Computed values

compound; space group; case; theory; result; measured
AgAlTe2; I-42d; (001) biaxial strain, ε = +0.75%; PBE+D3(BJ); volume 31 Å³/atom; unstrained AgAlTe2 (I-42d): volume = 29.31 Å³/atom (diffraction)
SiCl3; C2/m; [010]–[100] shear strain: +2.25%; MACE-MPA-0+D3(BJ) (machine-learned potential); "energy relative to the unstrained cell 0.235 meV/atom; shear stress 0.105 GPa"; -